Calculated properties

r²SCAN predicts that Rb2FBr in P4/mbm (uniaxial strain ε = -0.5% along [100]) has an atomic volume of 30.4 Å³ per atom. optB88-vdW gives IrCuAl6 in P-6m2 (at 1.5 GPa) an atomic volume of 15.5 Å³ per atom. GGA-PBEsol gives HgSTe4 in Pmmn an atomic volume of 29.8 Å³ per atom. PET-OMat-S (machine-learned potential) gives VNiZn in Imm2 an atomic volume of 12.5 Å³ per atom. r²SCAN gives Ca2AlBiO6 in Fm-3m (at 6 GPa) an atomic volume of 11.6 Å³ per atom. GGA-PBEsol gives LiNb2AgO6 in R32 (uniaxial strain ε = +2% along [0001]) an atomic volume of 11.4 Å³ per atom. r²SCAN predicts that TlBiS2 in R-3m (at 2 GPa) has an atomic volume of 26.2 Å³ per atom. Experiment gives TlBiS2 (R-3m) at ambient pressure a volume of 26.59 Å³/atom (295 K, diffraction). GGA-PBEsol predicts that ordered SnS1.25Se0.75 in Cm ((100) plane strained biaxially by -4.5%) has an atomic volume of 23.1 Å³ per atom. GGA-PBE gives HfTaNb2C4 in Cmmm (at 4.5 GPa) an atomic volume of 11.4 Å³ per atom. GGA-PBE predicts that Er5Co3B in P63/mcm has an atomic volume of 19.7 Å³ per atom. GGA-PBEsol predicts that Au2PdIn in P4/mmm ((001) plane strained biaxially by -2%) has an atomic volume of 16.9 Å³ per atom. MACE-MPA-0 (machine-learned potential) predicts that Pd5TlSe in P4/mmm has an atomic volume of 17.4 Å³ per atom. r²SCAN predicts that Ni6In2BiSb in Pmm2 ((100) plane strained biaxially by +1%) has an atomic volume of 16.0 Å³ per atom. rigid-ion Morse (force field) predicts that Sr3Zr2SnO9 in P4/mmm has an atomic volume of 14.1 Å³ per atom. GGA-PBE predicts that Cs3LaI3Br3 in R3m (at 1 GPa) has an atomic volume of 52.5 Å³ per atom. MACE-MPA-0 (machine-learned potential) predicts that Sr2TiPbO6 in Amm2 (at 3 GPa) has an atomic volume of 14.0 Å³ per atom. PET-OMat-S+D3(BJ) (machine-learned potential) predicts that In3GaSe3S in P3m1 ((0001) plane strained biaxially by -4.5%) has an atomic volume of 25.6 Å³ per atom. DFT-LDA predicts that Cr5Te8 in P-3m1 (at 1 GPa) has an atomic volume of 22.9 Å³ per atom. GGA-PBE predicts that ordered In0.75Ga0.25P in P-43m ((111) plane strained biaxially by -2.4%) has an atomic volume of 24.1 Å³ per atom. MACE-MPA-0 (machine-learned potential) predicts that Hf3NbO8 in Pm-3m (at 4.5 GPa) has an atomic volume of 10.7 Å³ per atom. MACE-MPA-0 (machine-learned potential) predicts that Hf2NbTiO8 in P-42m (-1.6% uniaxial strain along [001]) has an atomic volume of 10.8 Å³ per atom. GGA-PBE predicts that NiY2SnS6 in P-6m2 has an atomic volume of 23.4 Å³ per atom. r²SCAN gives Sr2ZrTiO6 in Pmm2 (at 6 GPa) an atomic volume of 12.8 Å³ per atom. GGA-PBEsol predicts that V3Al in Pm-3n (no spin) has an atomic volume of 13.4 Å³ per atom. GGA-PBE predicts that GaPO4 in I-4 has an atomic volume of 15.6 Å³ per atom. Experiment gives GaPO4 (P3121) a volume of 12.60 Å³/atom (173 K, diffraction). WC predicts that chalcopyrite ZnGeP2 (uniaxial strain ε = +1% along [001]) has an atomic volume of 19.9 Å³ per atom. As measured, unstrained ZnGeP2 (I-42d) has a volume of 20.05 Å³/atom (diffraction). GFN1-xTB (tight binding) predicts that Al4GaP4Sb in Cm ((001) plane strained biaxially by -4.5%) has an atomic volume of 21.2 Å³ per atom. r2SCAN+SOC predicts that PbZnTe2 in I4/mcm (at 2 GPa) has an atomic volume of 27.5 Å³ per atom. PET-MAD-S 1.6 (machine-learned potential) gives In4GaAlP6 in Pm an atomic volume of 23.8 Å³ per atom. PBE+U gives K2Ni2Nb4O13 in C2/m an atomic volume of 14.2 Å³ per atom. GGA-PBEsol predicts that LaAg in Pm-3m has an atomic volume of 26.5 Å³ per atom. Measurements on it find a volume of 26.58 Å³/atom (diffraction). PET-MAD-S 1.6 (machine-learned potential) predicts that Ga3AlPAs3 in Cm has an atomic volume of 22.2 Å³ per atom.